Simulation summary

Within PET-OMat-S (machine-learned potential), Fe₅PdPt₂ [I4/mmm] is found to have a ΔEf of -0.1 eV atom⁻¹.
Within PBEsol, O₆Sr₂VW [Fm3̄m] (remark: not the ground state; without LO-TO splitting) is found to have a highest Γ-point phonon frequency of 679 cm⁻¹.
B20 MnSi (under biaxial strain of +1.5% in the (001) plane) was studied in r2SCAN (remark: without LO-TO splitting), where its highest Γ-point phonon frequency equals 433 cm⁻¹. Measurements on unstrained MnSi (B20 cubic, P213) find a highest zone-centre phonon of 450.9 cm⁻¹ (single crystal, 40 K, inelastic neutron scattering).
CSY₂ [R3m] (biaxially strained by -2.25% in the (112̄0) plane, cell otherwise fixed) was studied in PBEsol0, where its computed band gap equals 1.6 eV.
GeSiSn₂ [Cm] was studied in WC, where its DOS within ~0.2 eV of EF equals 0.400 states/eV per atom.
Cr₃Ir₂PtZr₆ [Cmmm] was studied in r2SCAN+rVV10, where its DOS within ~0.4 eV of EF equals 0.641 states/eV per atom, its spin polarisation of the electronic states near the Fermi level equals -45.91 % and its highest spin moment of any atom equals 1.931 μB.
Within WC, FeCo2Pd [P4mm] is found to have a DOS within ~0.2 eV of EF of 0.813 states/eV per atom, a Fermi velocity averaged over the Fermi surface of 3.578 10⁵ m/s, a spin polarisation of the electronic states near the Fermi level of -57.49 % and a highest spin moment of any atom of 2.757 μB.
HfAgIn [P63/mmc] was studied in MACE-MPA-0 (machine-learned potential), where its K0 equals 103 GPa.
Within PBEsol, MgPb₄S₅ [R3̄m] (external pressure of 2 GPa) is found to have a frequency of the lowest Γ-point optical mode (negative values denote imaginary frequencies) of 37.77 cm⁻¹.
Bi₂MgNi₂Y [P3̄m1] was studied in PBEsol, where its ΔEf equals -0.3 eV atom⁻¹.
AuCoP [P4/nmm] was studied in PBEsol, where its ΔEf equals -0.2 eV atom⁻¹.
Within PBEsol, Al₂CaTe₄ [Cccm] is found to have a volume per atom of 30 Å³/atom.